At the HSE06 level, Ba4SSe3 (Cmmm) (-1.2% biaxial strain in the (100) plane) shows a theoretical minimum direct energy gap of 2.829 eV.
According to r2SCAN+D3(BJ), K2TeO4 (I4/mmm, No. 139) has a static dielectric constant κ of 11.7.
At the HSE06 level, Mg2Ir2P (P4/mbm, No. 127) shows a cell volume per atom of 15.9 Å^3/atom.
At the HSEsol+SOC level, NbO (Pm-3m, No. 221) (+3% (110) biaxial strain) shows a cell volume per atom of 12.6 Å^3/atom. In the lab, unstrained NbO (Pm-3m) shows a volume of 12.44 Å³/atom (diffraction).
At the r2SCAN level, KNa2H3 (Immm, No. 71) shows a ρ of 1.417 g/cm^3, an average distance from each atom to its closest neighbor of 2.383 Å, a lattice parameter a of 3.688 Å, a b-axis lattice constant of 4.700 Å, a c-axis lattice parameter of 11.91 Å and an average distance from the K site to its 8 nearest neighbors of 2.977 Å.
At the PET-OMat-S (machine-learned potential) level, MgGeN2 (I-42d, No. 122) shows a softest optical mode frequency at q = 0 (negative if unstable) of 245.3 cm-1.
At the HSE06 level, Pb2MgSn2S5 (R-3m) shows a cell volume per atom of 24.0 Å^3/atom.
According to MACE-MPA-0 (machine-learned potential), Ga3AlSb3As (Pm, No. 6) has a ΔE_f of -0.20 eV atom⁻¹.
According to rev-vdW-DF2, Zr5Te (C2/m, No. 12) (remark: doubtful: it includes the strain energy of another functional's geometry) has a ΔE_f of -0.23 eV atom⁻¹.
According to r2SCAN, LiCaZn4Ga2Al2 (C222) (remark: doubtful: the cell and its end members may not have kept one structure) has an alloy formation enthalpy from the I-4m2 parent compounds CaZn2GaAl and LiZn2GaAl of 4.060 meV per atom.
At the MACE-MPA-0 (machine-learned potential) level, Ba3Mg3Pd3ZnCd2 (Cm) shows a shear sound speed (polycrystalline) of 1.699 km s⁻¹ and a θ_D^el of 184.7 K.
According to PET-OMAD-S (machine-learned potential), Mg2ScPd3 (P4/mmm) (+3% uniaxial strain along [110]) (remark: without LO-TO splitting) has a highest Γ-point phonon frequency of 307 cm-1.